DFT results

Compound & Symmetry & Case & Theory & Result & observed \\
\hline
Ge2SiN4 & Pm & +3% biaxial strain in the (001) plane & PBEsol & lattice constant a 8.141 Å; lattice constant b 3.114 Å; lattice constant c 7.827 Å; density 4.495 g/cm³; mean distance to the nearest neighbour 1.802 Å; shortest distance from N to its first shell of neighbours 1.740 Å & - \\
PbZnS2 & #99 & at 2 gigapascals & rev-vdW-DF2 & lattice constant a 4.812 Å; lattice constant c 3.738 Å; density 6.458 g/cm³; mean distance to the nearest neighbour 2.566 Å; shortest distance from Pb to its first shell of neighbours 3.046 Å; longest distance from Pb to its first shell of neighbours 3.048 Å & - \\
Sn9Fe2Sr & #191 & - & PBE & lattice constant a 9.119 Å; lattice constant c 4.369 Å & - \\
ZrWS2 & Pmm2 & -2% uniaxial strain along [010] & PBE & lattice constant a 3.321 Å; lattice constant b 3.310 Å; lattice constant c 5.788 Å; density 8.853 g/cm³; mean distance to the nearest neighbour 2.520 Å; shortest distance from S to its first shell of neighbours 2.486 Å & - \\
HfZrGe2O8 & I-4 & - & PBEsol & lattice constant a 4.860 Å; lattice constant c 10.50 Å; density 7.269 g/cm³; mean distance to the nearest neighbour 1.839 Å; shortest distance from Hf to its first shell of neighbours 2.125 Å; longest distance from Hf to its first shell of neighbours 2.246 Å & - \\
Hf3ZrO8 & Pmm2 & +1.5% biaxial strain in the (010) plane & PBEsol & lattice constant a 3.625 Å; lattice constant b 7.058 Å; lattice constant c 5.246 Å; density 9.335 g/cm³; mean distance to the nearest neighbour 2.057 Å; shortest distance from Zr to its first shell of neighbours 2.053 Å & - \\
NiAgAl3 & P3m1 & - & PBE & lattice constant a 4.224 Å; lattice constant c 15.44 Å; density 5.170 g/cm³; mean distance to the nearest neighbour 2.468 Å; shortest distance from Al to its first shell of neighbours 2.371 Å; longest distance from Al to its first shell of neighbours 2.947 Å & - \\
W3Ru3AlSi2 & P-62m & at 2 GPa & PBE & lattice constant a 6.136 Å; lattice constant c 3.983 Å; density 11.99 g/cm³; mean distance to the nearest neighbour 2.462 Å; shortest distance from W to its first shell of neighbours 2.684 Å; longest distance from W to its first shell of neighbours 3.385 Å & - \\
Be4I5Br3 & #1 & (001)-plane biaxial strain: -1% & r²SCAN+D3(BJ) & lattice constant a 6.852 Å; lattice constant b 6.875 Å; lattice constant c 8.395 Å; density 3.982 g/cm³; mean distance to the nearest neighbour 2.285 Å; shortest distance from Br to its first shell of neighbours 2.191 Å & - \\
Ge2Si3C3Sn2 & R3m & - & LDA & lattice constant a 3.224 Å; lattice constant c 52.26 Å; density 5.325 g/cm³; mean distance to the nearest neighbour 2.127 Å & - \\
Mo3TiS4Se4 & #25 & - & r²SCAN+rVV10 & lattice constant a 3.263 Å; lattice constant b 12.67 Å; lattice constant c 5.685 Å; density 5.511 g/cm³; mean distance to the nearest neighbour 2.468 Å; shortest distance from Mo to its first shell of neighbours 2.426 Å & - \\
β-Ge3N4 & #176 & - & PBE & lattice constant a 8.157 Å; lattice constant c 3.124 Å; density 5.054 g/cm³; mean distance to the nearest neighbour 1.860 Å; shortest distance from Ge to its first shell of neighbours 1.858 Å; longest distance from Ge to its first shell of neighbours 1.871 Å & a = 8.038, c = 3.074 Å (β); Ge3N4 (hexagonal): density 5.25 g/cm³ (powder, 298 K) \\
Ni3V2Sm2Ge3 & #72 & - & PBE & lattice constant a 9.380 Å; lattice constant b 12.18 Å; lattice constant c 6.027 Å & - \\
LaB6 & #221 & - & PBE & lattice constant a 4.154 Å; density 4.719 g/cm³; mean distance to the nearest neighbour 1.858 Å & a = 4.145 Å, density 4.73 g/cm³ \\
GeSnSSe & #160 & - & PBEsol & lattice constant a 3.980 Å; lattice constant c 19.95 Å; density 5.502 g/cm³; mean distance to the nearest neighbour 2.725 Å; shortest distance from Sn to its first shell of neighbours 2.750 Å; longest distance from Sn to its first shell of neighbours 3.076 Å & - \\
karrooite (Ti2MgO5) & #63 & - & r2SCAN & lattice constant a 3.738 Å; lattice constant b 9.728 Å; lattice constant c 10.00 Å; density 3.652 g/cm³; mean distance to the nearest neighbour 1.891 Å; shortest distance from O to its first shell of neighbours 1.811 Å & a = 3.739, b = 9.719, c = 10.016 Å (powder XRD, on the paper's own axes), density 3.66 g/cm³ \\